With DFT-HSE06, we obtain for Li₂Ba₂AsBi in Ama2 a heat of formation of -1.05 eV atom⁻¹.
Calculations on BaZrHf2O7 in C2 (on the lattice of BaZrTi2O7) with mBJ (remark: doubtful) yield a conduction-band effective mass of 2.76 m0.
With RS-DDH, we obtain for Cs₂Rb₂HgSb₂ in R-3m (biaxially strained by +1% in the (0001) plane) a calculated lowest direct band-gap energy E_dir of 1.731 eV.
With SOGGA, we obtain for CsCoS₂ in Immm (biaxially strained by -1.5% in the (100) plane) a DOS within ~0.2 eV of E_F of 0.849 states/eV per atom, an electron spin polarization in an energy window around E_F of -30.27 % and a largest local magnetic moment (spin contribution) of 0.704 μ_B.
Calculations on C₁₈H₁₀Br₂N₂O₄ in P2₁/c (P = 1 GPa) with DFT (LDA) yield a volume per atom of 9.9 Å³/atom. Experiment gives C18H10Br2N2O4 (P21/c) at ambient pressure a volume of 11.16 Å³/atom (300 K, diffraction).
With CHGNet 0.3.0 (machine-learned potential), we obtain for Ga3AlPAs3 in P3m1 (-1% biaxial strain in the (10-10) plane) an energy difference ΔE with respect to the unstrained lattice of 0.833 meV per atom and an average in-plane stress (tensile positive) of -0.550 GPa.
With DFT-PBEsol, we obtain for MoAs (molybdenum monoarsenide) in Cmcm (in the unit cell of NbAs) a θ_D from elastic constants of 311.3 K.
With DFT-r2SCAN, we obtain for KNbO3 in Pm-3m a strong optical absorption onset E_onset at 10 μm⁻¹ of 2.823 eV, a reflectance R at λ = 589 nm of 20.13 %, a n at 589 nm of 2.627, an extinction coefficient at 589 nm of 0.000 and a n at 193 nm of 1.434. As measured, KNbO3 (Amm2) has a refractive index of 2.3.
With SevenNet-0 (machine-learned potential), we obtain for SrWO₄ (strontium tungstate) in I4₁/amd (in the unit cell of BaWO₄) a bulk modulus B of 25 GPa. Measurements on unstrained SrWO4 (I41/a) find a bulk modulus of 64 GPa.
With DFT-HSE06, we obtain for Hf5Ir4Co in P4/mmm (remark: not the ground state) a total magnetic moment per atom of 0.18 μ_B/atom.
Calculations on HfIr7 in Fm-3m with MS2 (remark: doubtful: it includes the strain energy of another functional's geometry) yield a heat of formation of -0.36 eV atom⁻¹.
Calculations on In₂B₂Al₃As₇ in R3m with DFT-r2SCAN yield a calculated energy band gap of 0.00 eV.